DFT results

compound	symmetry	system	method	remark	ω_max(Γ) [1/cm]	experimental value
Ga2PAs	P3m1	+1.6% biaxial strain parallel to (0001)	GGA-PBEsol	without LO-TO splitting	345	-
rock-salt LiCl	Fm-3m	-2% biaxial strain in the (001) plane	r2SCAN+D3(BJ)	doubtful; without LO-TO splitting	333	LiCl (Fm-3m): highest zone-centre phonon 201 cm⁻¹ (film, far-infrared transmission)
CdZrTa2O8	Cm	-	SevenNet-0+D3(BJ) (machine-learned potential)	without LO-TO splitting	915	-
half-Heusler LiMgBi	F-43m	-	revPBE	without LO-TO splitting	246	-
hcp zinc	P63/mmc	+1.5% biaxial strain parallel to (11-20)	SevenNet-l3i5 (machine-learned potential)	without LO-TO splitting	124	unstrained Zn (hcp, P63/mmc): highest zone-centre phonon 4.57 THz (80 K, Γ3+ mode)
Zn2STe	R3m	+0.8% biaxial strain parallel to (0001)	PET-OMAD-S (machine-learned potential)	without LO-TO splitting	294	-
magnesium plumbide (Mg2Pb)	Fm-3m	+3% uniaxial deformation along [001]	GGA-PBEsol	without LO-TO splitting	206	-
HfN	Fm-3m	on the lattice of TiN	GGA-PBE	without LO-TO splitting	691	-
Hg3S2Se	P3m1	external pressure of 2 GPa	Stillinger-Weber (force field)	without LO-TO splitting	353	-
CsBa2AsBr2	P-6m2	-1.5% biaxial strain parallel to (0001)	GGA-PBE	without LO-TO splitting	158	-
hcp zirconium	-	-	EAM (force field)	without LO-TO splitting	200	-
InAlAsSb	P3m1	+1.5% biaxial strain in the (10-10) plane	PBE+rVV10L	without LO-TO splitting	325	-